monoclinic Rb2Zn2O3 (rubidium zinc oxide) (C2/m, no. 12) was studied in r2SCAN, where its volume per atom equals 16.5 Å³/atom.

Th4N (Pm-3m) was studied in r2SCAN, where its volume per atom equals 26.3 Å³/atom.

Within vdW-DF-cx, Ti3IrO (Cmcm) is found to have a volume per atom of 13.2 Å³/atom.

Within HSE06, triclinic Br4 Cl1 Ta1 (P-1, no. 2) is found to have a volume per atom of 39.9 Å³/atom.

Within r2SCAN, Li2BeSiS4 (Pc) is found to have a volume per atom of 17.9 Å³/atom.

Within HSEsol, cubic ordered In0.25Al0.75As (P-43m, no. 215) is found to have a volume per atom of 23.7 Å³/atom.

Within r2SCAN, tetragonal Se1 Si1 Y2 (I41/amd, no. 141) is found to have a volume per atom of 24.7 Å³/atom.

tetragonal MgIn2O4 (magnesium indium oxide) (P4122, no. 91) was studied in r2SCAN, where its volume per atom equals 12.5 Å³/atom.

Within r²SCAN+U, monoclinic Ag2ZnMnO4 (silver zinc manganese oxide) (P2/m, no. 10) is found to have a volume per atom of 12.0 Å³/atom.

monoclinic ScIn2Cl5 (scandium indium chloride) (C2/c, no. 15) was studied in r²SCAN+rVV10, where its volume per atom equals 26.6 Å³/atom.

Within r2SCAN, hexagonal Sc-Al compound Sc2Al (P63/mmc, no. 194) is found to have a volume per atom of 21.3 Å³/atom.

rhombohedral S2 Sc3 Te2 (R-3m, no. 166) was studied in r2SCAN, where its volume per atom equals 23.9 Å³/atom.

Within HSE06, orthorhombic TlCuThSe3 (thallium copper thorium selenide) (Cmcm, no. 63) is found to have a volume per atom of 28.1 Å³/atom. In experiments on TlCuThSe3 (Cmcm), the volume is 26.79 Å³/atom (100 K, diffraction).

Sc5P2S4 (C2/m) was studied in r2SCAN, where its volume per atom equals 19.7 Å³/atom.

Within r²SCAN+rVV10, hexagonal SrNi3S3 (strontium nickel sulfide) (P63/m, no. 176) is found to have a volume per atom of 16.5 Å³/atom.

Within HSE06, rhombohedral Zn3In2Se6 (zinc indium selenide) (R3, no. 146) is found to have a volume per atom of 26.1 Å³/atom.

Within r²SCAN+U, CoMnV4O12 (C2) is found to have a volume per atom of 13.7 Å³/atom.

orthorhombic In2Mo3O12 was studied in r²SCAN+U, where its volume per atom equals 18.6 Å³/atom.

CdZn3Se4 (Pmn21) was studied in HSE06, where its volume per atom equals 24.5 Å³/atom.

Hf2CN (R-3m) was studied in optB86b-vdW, where its volume per atom equals 12.0 Å³/atom.

Within HSE06, Sr6YGa(BO3)6 (R-3) is found to have a volume per atom of 12.3 Å³/atom.

trigonal ScTaC (scandium tantalum carbide) (P-3m1, no. 164) was studied in r2SCAN, where its volume per atom equals 15.4 Å³/atom.

Within r2SCAN, Sc5GeS5 (C2/m) is found to have a volume per atom of 19.9 Å³/atom.

Within r2SCAN, orthorhombic Sc-Hf-Ga compound ScHf2Ga3 (Amm2, no. 38) is found to have a volume per atom of 18.9 Å³/atom.